Calculated properties

Formula, Symmetry, System, Theory, Remark, Calculated E_gap [eV], experiment
Sb2SeTe2, R3m, "+1.6% equibiaxial strain in (0001), other strain components zero", DFT-LDA, -, 0.20, "unstrained Sb2SeTe2 (R-3m): band gap 0.34 eV (296 K, optical transmission)"
CsF2ITl, Imm2, -, r2SCAN+D3(BJ), -, 2.38, -
ordered Si0.5Ge0.5, Pmma, under uniaxial strain of -0.8% in the [001] direction, GFN1-xTB (tight binding), -, 0.00, "Si0.5Ge0.5 (alloy, amorphous): optical gap 1.45 eV (film, hydrogenated a-Si,Ge:H, about 50 at.% Ge, glow discharge, Tauc plot)"
CaAl2SnO6, R32, -, PBE0@PBE, -, 3.41, -
ordered NiGe0.25Si0.75, Pm, pressurized to 8 GPa, GGA-PBE, -, 0.00, -
ordered PbZr0.5Hf0.5O3, P4mm, -, rVV10, -, 2.15, -
Cd4Mg2S5Te, P3m1, -, HSE03, -, 1.03, -
O5SnW, Pm, +2.25% (010) biaxial strain, GW (G0W0 from PBE), -, 2.29, -
Cs3As5O9, P31m, -, HSE06 hybrid DFT, -, 4.31, -
ordered Ga0.125Al0.875P, Pm, under uniaxial strain of -2% in the [010] direction, HSE06 hybrid DFT, -, 2.35, -
ZrO2, P42/nmc, "+2% uniaxial strain along [100], other dimensions held", revPBE, -, 3.91, "unstrained ZrO2 (tetragonal, P42/nmc): band gap 5.8 eV"
AlAs2In5P4, P3m1, -2% (0001) biaxial strain, HSE06@PBE, -, 1.11, -
tetragonal Cl5CsPb2, -, lattice parameters set to CsPb2Br5 values, HSE06@PBE, -, 4.68, "unstrained Cl5CsPb2 (tetragonal layered, I4/mcm): optical gap 4.27 eV (optical absorption)"
GeIn2O7Si, Cm, +1% (001) biaxial strain, HSE06@PBE, -, 4.22, -
RhCoPt2, C2/m, -2% uniaxial strain along [001], GGA-PBEsol, -, 0.00, -
thortveitite (Sc2Si2O7), C2/m, -, GW (G0W0 from PBE), -, 7.20, -
HfS5Se5Sn3Ti, P3m1, -, PBE+D3(BJ), doubtful: the gap is so narrow that the bands may be crossed or inverted, 0.09, -
Al2InN3, Cc, -1.5% (010) biaxial strain, PBE0@PBE, -, 3.96, -
Ba2O6SnTi, P4/mmm, +2.4% axial strain along [001] at fixed cross-section, r2SCAN meta-GGA, -, 2.76, -
LaNbO6Pb2, Pmm2, -, HSEsol, -, 2.76, -
PW, I4_1md, -, HSE06 hybrid DFT, -, 0.00, "PW (Pnma): band gap 0 eV (a metal, no gap)"
Bi3SbTe6, -, "sheet, +0.5% biaxial strain in its plane", HSE06@PBE, -, 1.26, -
Mg5STe4, R3m, -, GGA-PBEsol, -, 1.79, -
InLaO4Pd, I4mm, pressurized to 16 GPa, optB88-vdW, -, 0.00, -
Ga6PSbSe4, C2/m, lattice parameters set to Ga6SbPTe4 values, GGA-PBEsol, -, 0.00, -
ZrSSe, -, "sheet, on the lattice of MoSSe", HSEsol, -, 0.00, -
delafossite CuInO2, R-3m, -, HSEsol, -, 1.64, -
Mn2S7Y2, Fd-3m, -, DFT-LDA, -, 0.00, -
AuNi2Sn, Cmcm, under uniaxial strain of +2.4% in the [100] direction, GGA-PBE, -, 0.00, -
PbSe8Ta2Ti, Cm, +1.6% (001) biaxial strain, GGA-PBEsol, -, 0.00, -
Heusler Ru2SnTi, -, -, r2SCAN meta-GGA, -, 0.16, -
Ba3ZrTi2O9, Pmm2, -, r2SCAN meta-GGA, -, 2.57, -